First-principles data

According to r2SCAN, Ti2CoNi(111) (Pm-3m, #221) has a surface energy σ of 2.29 J/m2.
According to r²SCAN+rVV10, ZrTaV2Se6 (R3, #146) has a magnetic moment of 0.00 Bohr magnetons per atom.
According to the RPA on a reaction (on r²SCAN's orbitals, with some energies from r²SCAN), YPtGe (Imm2, #44) (reaction: uptake_N2) (remark: from its rivals) has a RPA-calculated energy liberated on incorporation of N2 of 2.31 eV per molecule.
According to r2SCAN, Co3Cu5 (R-3m) has a mass per unit volume of 9.18 g/cc, an E_compound − E_competing phases of 40 meV per atom, an energy of cohesion of 4.17 eV per atom and a DOS at the Fermi level of 0.50 per eV per atom.
At the r2SCAN level, NbFe4Al8 (I4/mmm, #139) shows a mass per unit volume of 4.95 g/cc, an energy of cohesion of 4.44 eV per atom and a DOS at the Fermi level of 0.463 per eV per atom.
At the r²SCAN+U level, Al2VO4 (P21/m, #11) shows a magnetic moment of 0.00 Bohr magnetons per atom.
Experiment gives Sb2Se2S (alloy, Pnma) a band gap of 1.25 eV (nanostructure, optical absorption). According to HSE06, Sb2Se2S (Pnma) has a calculated band gap E_g of 1.48 eV.
According to r2SCAN, GeW2O6 (P21/c, #14) has a volume per atom of 14.4 A^3/atom.